DFT results

PtSnHfS6 (space group P312, no. 149) by r2SCANh → computed energy band gap 2.2 eV
Al3B2As5 (space group Imm2), -3% biaxial strain in the (100) plane by HSE06 → computed energy band gap 1.2 eV
ScIn2Ga2N5 (space group Imm2) by LDA → mean atomic volume 13 Å3/atom
CdCu3 (space group Pm-3m, no. 221) by N12-SX → N(E) within ~0.2 eV of E_F 0.224 states/eV per atom
lead hafnium oxide (space group Ima2, no. 46) by SevenNet-0 (machine-learned potential) → mean atomic volume 16 Å3/atom; vs experiment: PbHfO3 (Pbam): volume = 14.10 Å³/atom (100 K, diffraction)
L12 Pd3Fe (space group Pm-3m, no. 221), +1.5% (110) biaxial strain by HSE06 (remark: without LO-TO splitting) → highest-frequency Γ mode without LO–TO splitting 224 cm⁻¹
Al2Ga2In3As7 (space group R3m, no. 160) by MS-PBEl → hole effective mass (harmonic mean over directions) 0.091 m₀
GaAl2YN4 (space group Pmm2, no. 25) by DD-PBE0 → computed E_g (direct) 3.906 eV
HgAcO6I (space group P312, no. 149), +2% (10-10) biaxial strain by r2SCAN → mean atomic volume 16 Å3/atom
Sb2OSeS (space group P1, no. 1) by r2SCAN+D3(BJ) (remark: doubtful) → average high-frequency dielectric constant 9.661, polarization-averaged long-wavelength refractive index 3.108
Sc3AlO (space group Pm-3m) by HISS+SOC → computed energy band gap 0.0 eV
InCdRbBr6 (space group P312, no. 149) by HSE06 → computed E_g (direct) 3.876 eV